We ran LC-ωPBE on rhombohedral CoRh₃Sb₄S₄ in R3, No. 146 and found that its computed direct band gap is 6.164 eV.
We ran CAM-B3LYP on monoclinic C₄H₉N in P2₁/c, No. 14 (+6.75% shear, axes [100] and [010]) (remark: doubtful: the cell may not be fully relaxed) and found that its computed direct band gap is 8.666 eV.
We ran DFT (PBEsol) on tetragonal BaAgAsO₄ in P4̄2c, No. 112 (keeping the BaAgPO₄ lattice) and found that its computed direct band gap is 1.929 eV.
We ran hybrid DFT (HSE06) on rhombohedral RbYIn₂Br₆ in R3, No. 146 (-0.8% (101̄0) biaxial strain) and found that its computed direct band gap is 4.248 eV.
We ran GW (G0W0 from r²SCAN) on Sr3MoO6 in C2/m and found that its computed direct band gap is 4.124 eV and its median optical transition energy is 9.275 eV.
We ran HSE06+D3 on orthorhombic carbon diselenide in Cmce, No. 64 and found that its computed direct band gap is 3.278 eV and its harmonic average of the effective mass of holes over crystal directions is 1.028 m_e.
We ran hybrid DFT (HSE06) on orthorhombic Ag₂HgGeS₄ in Pmn2₁, No. 31 (keeping the Ag₂HgGeSe₄ lattice) and found that its computed direct band gap is 1.183 eV and its median optical transition energy is 5.373 eV.
When orthorhombic stannous oxide in Pmn2₁, No. 31 (-1.5% (100) biaxial strain) is calculated with LDA (VWN), the computed direct band gap is 1.977 eV. When unstrained SnO (P4/nmm) is measured, the smallest direct gap is 2.27 eV.
We ran hybrid DFT (HSE06) on rhombohedral In₂Al₅P₅Sb₂ in R3m, No. 160 (+1.5% axial strain in the [112̄0] direction) and found that its computed direct band gap is 1.077 eV, its E(ε) − E(0) is 1.723 meV atom⁻¹ and its applied uniaxial stress (σ > 0 for tension) is 1.534 GPa.
We ran hybrid DFT (HSE06) on trigonal CsGeO₆Cl in P312, No. 149 (+1.6% axial strain along [112̄0] at fixed cross-section) and found that its computed direct band gap is 4.226 eV, its E(ε) − E(0) is 2.066 meV atom⁻¹ and its applied uniaxial stress (σ > 0 for tension) is 3.218 GPa.
We ran hybrid DFT (HSE06) on In6S7 in P21/m (-1.5% biaxial strain in the (001) plane) and found that its computed direct band gap is 0.815 eV. In experiments on unstrained In6S7 (P21/m), the band gap is 0.93 eV (optical band-edge spectroscopy).
When CsSbN2 in Fd-3m (at 2 GPa) is calculated with GW (G0W0 from HSE06), the computed direct band gap is 2.309 eV.